DFT results

Within PBEsol, ordered Ba₀.₅Ca₀.₅TiO₃ in #38 is found to have a volume of 12.1 Å³/atom.
Within TPSS, B1 ZrN (at 6 GPa) is found to have a volume of 11.8 Å³/atom. As measured, ZrN (Fm-3m) at ambient pressure has a volume of 11.99 Å³/atom (diffraction).